Computed values

Task: estimate the PBEsol result for theta-alumina (+4.5% shear strain between [010] and [100]).
Answer: calculated Eg (direct) 4.956 eV
Measurements on unstrained Al2O3 (α, R-3c) find a band gap of 8.8 eV (300 K).

Task: estimate the PBE result for Y2CrSn8 (P4/mmm).
Answer: magnetization M 0.0 μB/atom

Q: What does PBE+D3(BJ) give for Sn₄S₅Se₃ (Pm, no. 6) (Pm order with 54% unlike pairs)?
A: The relative energy vs. the Pm ordering with 50% heteroatomic pairs is 0.134 meV atom⁻¹.

Task: estimate the LDA result for β-tridymite SiO2 (P63/mmc) (-1% uniaxial strain along [1-100]).
Answer: calculated band gap Eg 6.7 eV
In experiments on unstrained SiO2 (amorphous, fused silica), the band gap is 9.0 eV (298 K).

Task: estimate the PBEsol result for aluminum niobate (P4̄m2, no. 115) (at 10 GPa) (remark: doubtful).
Answer: direction-averaged hole mass mh (harmonic mean) 1.081 m_e

Q: What does LDA give for Sc₅Al₃N₈ (P6̄m2, no. 187) (P-6m2 order with 75% unlike pairs)?
A: The calculated band gap Eg is 1.2 eV.

Task: estimate the r2SCAN result for CaSn2CdO4 (Pm) (at 1.5 GPa).
Answer: calculated Eg (direct) 1.617 eV

Task: estimate the Stillinger-Weber (force field) result for Cd₂ZnSeTe₂ (Imm2, no. 44) (+2% biaxial strain in the (100) plane).
Answer: strain energy Es 6.270 meV atom⁻¹ and average in-plane stress (σxx + σyy)/2 (tensile > 0) 1.653 GPa

Task: estimate the PBE+D3(BJ) result for WSSe (P-6m2).
Answer: a 3.212 Å, lattice parameter c 12.45 Å, crystallographic density Dx 8.801 g cm⁻³ and average nearest-neighbour interatomic distance 2.472 Å

Q: What does HSE06@PBE give for alpha-molybdenum trichloride (C2/m, no. 12) (-2.4% biaxial strain in the (001) plane)?
A: The largest atomic spin magnetic moment is 1.447 μ_B.

Task: estimate the PBE result for Ti₂Mo₂C₃ (R3m, no. 160).
Answer: volume 12 Å³ per atom

Q: What does PW91 give for a sheet of Ge3S2Te3Se (remark: doubtful)?
A: The work function Φ is 5.1 eV.

Task: estimate the GW (G₀W₀@PBE) result for GaAl₃N₄ (P3m1, no. 156) (+1.6% uniaxial strain along [0001], other dimensions held).
Answer: calculated band gap Eg 4.6 eV
In experiments on Al0.75Ga0.25N (alloy, wurtzite, P63mc), the band gap is 5.25 eV (film, 300 K, deep-UV photoluminescence).

Q: What does PBE give for Ga₂AlSb₃ (Imm2, no. 44)?
A: The volume is 30 Å³ per atom.

Q: What does PBEsol give for matlockite-type SrFI?
A: The volume is 26 Å³ per atom.

Task: estimate the PBEsol result for Li2TaNbO6 (R3) (+1.6% biaxial strain in the (0001) plane) (remark: doubtful).
Answer: effective mass of electrons 1.31 m_e